First-principles data

We ran r²SCAN on Mg3As2 (space group Ia-3) and found that its formation energy per atom is -0.79 eV per atom. In the lab, Mg3As2 (Ia-3) shows a formation enthalpy of -421 kJ/mol (cubic). We ran r²SCAN on basic lead chromate (Pb2CrO5) (space group C2/m) and found that its formation energy per atom is -1.67 eV per atom. In experiments on it, the formation enthalpy is -1172 kJ/mol (298.15 K, acid solution calorimetry). When Zr6N5 (space group C2/m) is calculated with r²SCAN, the formation energy per atom is -1.80 eV per atom. When sodium metasilicate (Na2SiO3) (space group Cmc21) is calculated with r²SCAN, the formation energy per atom is -2.56 eV per atom. Measurements on it find a formation enthalpy of -1554.9 kJ/mol, or -2.6859 eV/atom (298 K). When RuAsTe (space group P21/c) is calculated with r²SCAN, the formation energy per atom is -0.47 eV per atom. When GeVF5 (space group C2/c) is calculated with r2SCAN+U, the formation energy per atom is -2.73 eV per atom. We ran r²SCAN on CaNbF6 (space group C2/m) and found that its formation energy per atom is -3.62 eV per atom. We ran r²SCAN on LiNi2P2 (space group I4/mmm) and found that its formation energy per atom is -0.65 eV per atom. We ran r2SCAN+rVV10 on Ag2HgGeSe2S2 (space group C2) and found that its formation energy per atom is -0.25 eV per atom. When Sr7Ir4O15 (space group P21) is calculated with r²SCAN, the formation energy per atom is -2.13 eV per atom. We ran r2SCAN+rVV10 on cesium magnesium chloride (CsMgCl3) (space group P63/mmc) and found that its formation energy per atom is -2.35 eV per atom. When La3AgSnSe7 (space group P63) is calculated with r2SCAN+rVV10, the formation energy per atom is -1.64 eV per atom. We ran r2SCAN+rVV10 on K3AcBi2S6 (space group C2/m) and found that its formation energy per atom is -1.37 eV per atom. When NiMnO2F2 (space group P2/c) is calculated with r2SCAN+U, the formation energy per atom is -2.03 eV per atom. We ran r2SCAN+rVV10 on InGaSeS2 (space group Cmc21) and found that its formation energy per atom is -0.77 eV per atom. We ran r2SCAN+rVV10 on Cs2CeI4Br2 (space group C2/m) and found that its formation energy per atom is -1.72 eV per atom.